[DFT (PBEsol)] Sr2AlBiO6 (P4/mmm) (remark: doubtful): DOS within ~0.2 eV of E_F = 0.055 states/eV per atom
[DFT (PBE)] Pb4Al2TaNbO12 (I4/mmm) (remark: without LO-TO splitting): top zone-centre optical mode = 882 cm-1
[DFT (PBE)] dhcp Pd (P63/mmc): DOS within ~0.2 eV of E_F = 2.244 states/eV per atom, mean Fermi speed = 2.239 10⁵ m/s
[DFT (PBE)] NiAs-type TiAs (P63/mmc, hexagonal): DOS within ~0.2 eV of E_F = 0.848 states/eV per atom, mean Fermi speed = 2.602 10⁵ m/s
[hybrid DFT (HSE06)] Cu2InAlO4 (P-3m1, trigonal), lattice parameters set to Cu2InGaO4 values: calculated minimum direct band gap = 3.030 eV
[DFT (PBEsol)] HgZnS2 (P2): min. S–1NN distance = 2.292 Å, d_max from S to its first coordination shell = 2.612 Å
[hybrid DFT (HSE06)] Sc2BiSbSe4Te2, isolated sheet (remark: doubtful): EA = 3.0 eV
[DFT-LDA] Ag3In3Bi2 (Pm), at 3 GPa: calculated band gap = 0.0 eV
[DFT (r2SCAN)] Ba3ZrTi2O9 (Cmm2, orthorhombic): ΔH_f = -3.5 eV per atom
[r²SCAN+SOC] In4PN3 (P-43m, cubic): arithmetic mean of the Voigt and Reuss shear moduli = 44.93 GPa, aggregate Young's modulus Y (VRH) = 119.1 GPa, elastic stiffness coefficient c11 = 150.4 GPa, elastic stiffness coefficient c12 = 95.16 GPa, elastic stiffness coefficient c44 = 62.28 GPa, ν_VRH = 0.325
[DFT (PBE)] Ta2NbC2Si (I4mm, tetragonal): DOS within ~0.2 eV of E_F = 0.277 states/eV per atom
[DFT (PBE)] NiFeCo (I4mm): DOS within ~0.2 eV of E_F = 1.131 states/eV per atom, mean Fermi speed = 2.579 10⁵ m/s, spin polarisation near the Fermi level = -70.75 %, max. atomic spin moment m_s = 2.630 Bohr magnetons, free-carrier plasma energy averaged over all directions = 6.018 eV, basal-plane Drude plasma energy ħω_p = 6.127 eV
[DFT (PBEsol)] Ti3Mn3InBi (Amm2, orthorhombic) (remark: doubtful): ρ = 8.211 g/cc, ⟨d_NN⟩ = 2.504 Å, unit-cell edge length a = 4.471 Å, lattice parameter b = 6.257 Å, lattice constant c = 9.140 Å, average nearest-neighbor distance at the 12-coordinate Bi site = 2.908 Å
[SevenNet-0+D3(BJ) (machine-learned potential)] Bi2Te2Se (R-3m, rhombohedral), (0001) in-plane biaxial strain of -1.5%: strain energy per atom = 2.289 meV/atom, average in-plane stress (tensile positive) = -0.781 GPa
[LAK] VAlO3 (R32, rhombohedral): DOS within ~0.2 eV of E_F = 0.528 states/eV per atom, spin polarisation near the Fermi level = 100 %, max. atomic spin moment m_s = 1.866 Bohr magnetons
[rev-vdW-DF2] GeSb2Te4, isolated sheet: calculated band gap = 0.4 eV
[rev-vdW-DF2] LiOH (P4/nmm, tetragonal), (001) in-plane biaxial strain of +2%: calculated minimum direct band gap = 4.046 eV
[optB88-vdW] MoCrAl (I4mm): volume per atom = 14 Å^3/atom
[DFT (r2SCAN)] Ba4CaV5O15 (P4/m, tetragonal): calculated k-mesh bandgap (can be wider than the actual bandgap, values under 0.1 eV given as 0) = 0.00 eV
[PBE+D3(BJ)] Al2NAs (P3m1, trigonal), lattice parameters set to Al2NP values: DOS within ~0.2 eV of E_F = 0.282 states/eV per atom
[DFT (PBEsol)] Ba2BiPbS6 (C2/m, monoclinic) (remark: without LO-TO splitting): top zone-centre optical mode = 277 cm-1
[DFT-LDA] δ′-NbN (P63/mmc, hexagonal): DOS within ~0.2 eV of E_F = 0.203 states/eV per atom, mean Fermi speed = 4.768 10⁵ m/s, arithmetic mean of the Voigt and Reuss shear moduli = 219.2 GPa, aggregate Young's modulus Y (VRH) = 546.2 GPa, elastic stiffness coefficient c11 = 641.2 GPa, elastic stiffness coefficient c12 = 237.1 GPa [experimental value: NbN (hexagonal epsilon, P63/mmc): shear modulus = 201 GPa (ceramic, 300 K, ultrasonic measurements); NbN (phase not stated): Young's modulus = 493 GPa]
[HSE06@PBE] SnSb2S2Te2, isolated sheet, under an in-plane biaxial strain of +0.5%: calculated band gap = 0.6 eV
[AM05] K2TaBiO6 (Fm-3m, cubic) (remark: doubtful): hole effective mass m_h* harmonically averaged over directions = 1.410 mₑ